{"compound": "TlNbF8", "space_group": "Amm2", "system": "using the ScNbF8 cell parameters", "method": "HSE06", "calculated smallest direct gap [eV]": 4.951}
{"compound": "monoclinic Ba2BiSbO6", "method": "HSE06@PBE", "calculated smallest direct gap [eV]": 3.794}
{"compound": "InBr", "space_group": "Fm-3m", "experiment": "InBr (Cmcm): smallest direct gap 2.33 eV (2 K, polarised reflection)", "method": "LDA", "calculated smallest direct gap [eV]": 1.234}
{"compound": "C11H17NO3", "space_group": "P1", "method": "GW (G0W0 from r²SCAN)", "calculated smallest direct gap [eV]": 7.758}
{"compound": "C7H5P", "space_group": "Pc", "system": "under 1.5 GPa pressure", "method": "HISS", "calculated smallest direct gap [eV]": 4.095}
{"compound": "NaLiPb2Cl6", "space_group": "R3", "method": "PBEsol", "calculated smallest direct gap [eV]": 3.975}
{"compound": "BaMg2As2O8", "space_group": "R-3", "method": "LAK", "calculated smallest direct gap [eV]": 4.734}
{"compound": "CaSO4", "space_group": "I41/a", "method": "HSE06@PBE", "calculated smallest direct gap [eV]": 8.492}
{"compound": "rock-salt NaCl", "space_group": "Fm-3m", "experiment": "band gap 8.5 eV (NaCl structure, approximate value)", "method": "GW (G0W0 from PBE)", "calculated smallest direct gap [eV]": 8.038}
{"compound": "Mg3HgZn4Se8", "space_group": "P3m1", "method": "MGGAC", "calculated smallest direct gap [eV]": 1.818}
{"compound": "Rb2ZnSnTe4", "space_group": "I-42m", "method": "r2SCAN", "calculated smallest direct gap [eV]": 1.372}
{"compound": "Rb2TiBrCl5", "space_group": "I4mm", "system": "[110] axis strained uniaxially by +0.75%", "method": "HSE06", "calculated smallest direct gap [eV]": 3.201, "energy relative to the unstrained cell [meV/atom]": 0.025, "uniaxial stress, positive in tension [GPa]": 0.068}